Computed values

Experimentally, Sb2Se3 (Pnma) has a band gap of 1.2 eV (orthorhombic). According to HSE06@PBE, Sb2Se3 [Pnma] has a calculated E_gap of 1.19 eV.
At the DFT-PBE level, GeSiCSn [Cm] (+0.75% (100) biaxial strain) shows a calculated E_gap of 0.00 eV.
At the rVV10 level, NiAs-type TiAs [P63/mmc] shows a calculated E_gap of 0.00 eV.
According to r2SCAN+rVV10, ZrSnTe4 [P-3m1] (under biaxial strain of +1% in the (0001) plane, other dimensions fixed) has a calculated E_gap of 0.00 eV.
According to HSE06@PBE, Cd4SnSiO8 [I-4] has a calculated E_gap of 2.48 eV.
At the DFT (r2SCAN) level, HfTi3 [P4/mmm] (+6.75% shear strain between [110] and [001]) shows a calculated E_gap of 0.00 eV.
According to GW (G₀W₀@PBE), InGaAlP3 [P3m1] (+1% (0001) biaxial strain) has a calculated E_gap of 1.84 eV.
According to HSE06@PBE, Li2AgF3 [P63/mcm] has a calculated E_gap of 3.25 eV.
According to HSE06@PBE, In5AlP6 [P-4m2] has a calculated E_gap of 1.68 eV.
When unstrained CsSnIBr2 (alloy, Pm-3m) is measured, the band gap is 1.65 eV (optical absorption onset). At the r2SCAN+D3(BJ) level, CsSnIBr2 perovskite [P4/mmm] (+2% uniaxial strain parallel to [110]) shows a calculated E_gap of 0.52 eV.
According to LAK, HfZrF8 [P2] has a calculated E_gap of 6.39 eV.
At the HSE06@PBE level, Pb2AlNbO6 [Pmm2] (+1.5% (001) biaxial strain) shows a calculated E_gap of 2.57 eV.